Simulation summary

With PBEsol+U, we obtain for Mg3Zn2S3Se2 (R3m, no. 160) a calculated Eg of 2.3 eV.
With HISS+SOC, we obtain for chalcopyrite CdGeAs2 (I-42d, no. 122) (at p = 2 GPa) an average volume per atom of 24 Å3/atom.
With GGA-PBEsol, we obtain for Cs3AuBr2 (I4/mmm, no. 139) an electron effective mass m* of 0.47 m_e.
With TASK, we obtain for CaTlSbBr2F4 (C2) (remark: doubtful) a hole conductivity effective mass (directional harmonic mean) of 1.194 m_e.
Calculations on CaIrCu (Imma) with r²SCAN yield a crystallographic density Dx of 9.612 g/cm^3, a mean distance to the closest neighbouring atom of 2.761 angstrom, an a-axis lattice constant of 5.206 angstrom, a lattice parameter b of 5.270 angstrom, a unit cell dimension c of 7.451 angstrom and a mean Cu-site bond distance (CN = 12) of 2.853 angstrom.
With r2SCAN+rVV10, we obtain for L10 FePt (+3% uniaxial strain parallel to [100]) a magnetization M of 1.8 μB/atom. Measurements on unstrained FePt (P4/mmm) find a net moment of 1.7 μB/atom.
With WC, we obtain for Ti2C (R-3m) a mean density of states in a window of roughly ±0.2 eV centred on EF of 0.667 states/eV per atom and a mean magnitude of the group velocity on the Fermi surface of 2.875 10⁵ m/s.
With r2SCAN+SOC, we obtain for Heusler ScCo2Sn a mean density of states in a window of roughly ±0.2 eV centred on EF of 0.427 states/eV per atom, a maximum site-projected spin moment of 0.894 Bohr magnetons and a largest orbital moment magnitude on any atom of 0.027 Bohr magnetons. Experimentally, it has an ordered moment of 0.55 μB (for Co, magnetization at 5 K).
With r²SCAN, we obtain for MoTaCN (P31m, no. 157) an enthalpy of formation of -0.6 eV/atom.
With r²SCAN, we obtain for Bi2In2S5O (P1) (-1.5% biaxial strain in the (010) plane) an a-axis lattice constant of 6.370 angstrom, a lattice parameter b of 6.742 angstrom, a unit cell dimension c of 6.759 angstrom, a crystallographic density Dx of 5.909 g/cm^3, a mean distance to the closest neighbouring atom of 2.377 angstrom and a minimum first-shell coordination distance d_min of O of 2.116 angstrom.
With HSE03, we obtain for Pb3HgTe4 (Pm, no. 6) a calculated Eg of 0.8 eV.
With HSE06, we obtain for K2SnSTe2 (P3m1, no. 156) (remark: without LO-TO splitting) a maximum zone-center phonon frequency (no LO-TO splitting) of 210 cm⁻¹.
With r2SCAN0, we obtain for MgAgCl3 (R-3, no. 148) a calculated smallest direct gap of 5.782 eV.
With HSE06, we obtain for Ga2NAs (P3m1, no. 156) ((11-20) in-plane biaxial strain of +0.5%) a strain energy per atom of 0.017 meV per atom and a ⟨σ∥⟩ (tension positive) of 0.730 GPa.
Calculations on Ge2Bi2STe4 (R3m, no. 160) with r2SCAN+rVV10 yield a softest optical mode frequency at q = 0 (negative if unstable) of 25.32 cm⁻¹.
With SevenNet-0 (machine-learned potential), we obtain for SrAu3Zn2 (P6/mmm) an arithmetic mean of the Voigt and Reuss shear moduli of 19.11 GPa, an isotropic Young's modulus in the Voigt–Reuss–Hill (VRH) scheme of 53.30 GPa, an elastic constant C11 of 99.79 GPa, an elastic constant C12 of 66.33 GPa, an elastic constant C13 of 75.63 GPa and an elastic constant C33 of 140.7 GPa.
With PET-OMat-S (machine-learned potential), we obtain for zinc-blende BeSe (F-43m) (+1.6% biaxial strain in the (110) plane) a strain energy per atom of 4.695 meV per atom and a ⟨σ∥⟩ (tension positive) of 2.640 GPa.
Calculations on Cs2Au6Se3S (Cm, no. 8) with optB86b-vdW yield a calculated smallest direct gap of 1.631 eV.
With PET-MAD-S 1.6 (machine-learned potential), we obtain for Sc3InN4 (Cmmm, no. 65) ((001) in-plane biaxial strain of +4.5%) a strain energy per atom of 60.10 meV per atom and a ⟨σ∥⟩ (tension positive) of 17.39 GPa.
Calculations on Sn3O2I2 (C2/m, no. 12) with r²SCAN (remark: doubtful: it includes the strain energy of another functional's geometry) yield an enthalpy of formation of -0.8 eV/atom.
Calculations on CuC2N3 (Cmcm, no. 63) ((010) in-plane biaxial strain of +1%) with HISS yield a calculated Eg of 4.4 eV.
With GGA-PBEsol, we obtain for CaLiZrIn (F-43m) a mean density of states in a window of roughly ±0.2 eV centred on EF of 0.819 states/eV per atom, a mean magnitude of the group velocity on the Fermi surface of 2.200 10⁵ m/s, an arithmetic mean of the Voigt and Reuss shear moduli of 32.17 GPa, an isotropic Young's modulus in the Voigt–Reuss–Hill (VRH) scheme of 80.33 GPa, an elastic constant C11 of 79.35 GPa and an elastic constant C12 of 40.14 GPa.
Calculations on NaCa2SbO (P4/mmm, no. 123) with MACE-MPA-0+D3(BJ) (machine-learned potential) yield a softest optical mode frequency at q = 0 (negative if unstable) of 117.3 cm⁻¹.
With HSE06, we obtain for Li2PtO3 (C2/m) (at 10 GPa) a calculated Eg of 3.9 eV. Experimentally, Li2PtO3 (C2/m) at ambient pressure has a band gap of 2.3 eV (UV-visible reflectance).
Calculations on LaOBr (P4/nmm, no. 129) (at p = 0.5 GPa) with HSE06 yield a calculated Eg of 5.4 eV. When LaOBr (P4/nmm) at ambient pressure is measured, the optical gap is 5.35 eV (powder, diffuse reflectance edge).
With r2SCANh+SOC, we obtain for BaCaBeSb2 (Cmc2_1, no. 36) a calculated Eg of 0.6 eV.
With GGA-PBEsol, we obtain for CdSe (P4_2/mnm, no. 136) (+3.6% [110]/[001] shear strain) a strain energy per atom of 1.345 meV per atom and a shearing stress (τ) of 0.405 GPa.
With HSE12s, we obtain for Hf2NbSe2Te4 (P3m1, no. 156) a calculated Eg of 0.0 eV.
Calculations on AcAg2BS4 (I222, no. 23) (-3.6% uniaxial strain parallel to [100]) with TPSS yield a calculated smallest direct gap of 0.719 eV.
With GGA-PBEsol, we obtain for MnCuPtAu (Pmmm) an average volume per atom of 14 Å3/atom.
Calculations on Ga2S2Te (I4_1md, no. 109) with r²SCAN yield an average volume per atom of 26 Å3/atom.
With PET-MAD-S 1.6 (machine-learned potential), we obtain for CuSn4 (Ccce) (+2% uniaxial strain along [010]) (remark: doubtful; without LO-TO splitting) a maximum zone-center phonon frequency (no LO-TO splitting) of 156 cm⁻¹.